Computed values

We ran r²SCAN+rVV10 on Y2Bi4O8Te(001) surface (space group I4/mmm) and found that its E_vac − E_VBM is 5.10 eV.

When the (111) surface of Na2O2 (space group Cmce) is calculated with r2SCAN meta-GGA, the E_vac − E_VBM is 2.90 eV.

When the (111) surface of ScVO3 (space group Ibca) is calculated with r2SCAN meta-GGA, the E_vac − E_VBM is 3.87 eV.

When Ag2HgSiO4(010) surface (space group Fmm2) is calculated with r²SCAN+rVV10, the E_vac − E_VBM is 6.13 eV.

We ran r2SCAN meta-GGA on the (100) surface of SiC (space group P42/mnm) and found that its E_vac − E_VBM is 5.46 eV. When SiC (cubic, F-43m) is measured, the ionisation energy is 7 eV (photoemission threshold).

We ran r2SCAN meta-GGA on KNbO2(11-20) surface (space group R3m) and found that its E_vac − E_VBM is 1.45 eV.

We ran r²SCAN+rVV10 on GdSBr(001) surface (space group Pmmn) and found that its E_vac − E_VBM is 7.13 eV.

We ran r2SCAN meta-GGA on NiPSe(100) surface (space group Pbcn) (non-spin-polarized) and found that its E_vac − E_VBM is 5.40 eV.

When the (101) surface of ThMo2O8 (space group P4/nnc) is calculated with r2SCAN meta-GGA, the E_vac − E_VBM is 8.00 eV.

When the (010) surface of Mg2SnSiN4 (space group Pc) is calculated with r2SCAN meta-GGA, the E_vac − E_VBM is 4.57 eV.

We ran r2SCAN meta-GGA on CdTe(110) surface and found that its E_vac − E_VBM is 5.52 eV. In experiments on the (110) surface of CdTe (F-43m), the ionisation energy is 5.78 eV ((110) face).

We ran r²SCAN+rVV10 on orthorhombic antiperovskite Ba3GeO(100) surface and found that its E_vac − E_VBM is 1.80 eV.